- Li3PS4 (space group P-43m): PBEsol calculated band gap 3.00 eV
- Ti3MoC3N (space group R3m): PET-OMat-S (machine-learned potential) lowest optical phonon at the zone centre (negative if imaginary) 121.2 cm⁻¹
- Ag2PbGeS2Se2 (space group C2): r2SCAN mean electron mass 0.51 electron masses
- VGaRu2 (space group P4/mmm): HSE12s (remark: without LO-TO splitting) top optical phonon 282 cm⁻¹
- cubic GeTe: PBEsol+SOC energy of formation -0.09 eV per atom [measured: GeTe (R3m): formation enthalpy -49.5 kJ/mol (powder, 298 K)]
- In5P2As2Sb (space group I-4m2): PET-OMat-S (machine-learned potential) elastic constant C44 32.78 GPa, Poisson's ratio (Hill average) 0.279, Vickers hardness (empirical estimate) 3.738 GPa, longitudinal speed of sound in a polycrystal 3.983 km/s, transverse speed of sound in a polycrystal 2.206 km/s, elastic Debye temperature 236.5 K
- SnSTe (space group I2_12_12_1), -3% uniaxial strain along [100]: r2SCAN energy relative to the unstrained cell 1.757 meV/atom, uniaxial stress, positive in tension -0.530 GPa
- LaNiAs (space group I4_1md): r²SCAN+rVV10 density of states within about 0.2 eV of the Fermi level 0.474 states/eV per atom
- InBSb2 (space group Pmm2): PBEsol+SOC (remark: doubtful: it includes the strain energy of another functional's geometry) energy of formation 0.90 eV per atom
- Ir3Co (space group Pm-3m): r2SCAN (remark: doubtful: a missing or small moment may come from starting with too little spin, or none; without LO-TO splitting) top optical phonon 201 cm⁻¹
- Cd2Zn2SSe3 (space group P3m1): M05-2X calculated band gap 4.28 eV
- CdMg4S4Se (space group I-4m2): PBEsol volume 23.7 Å³ per atom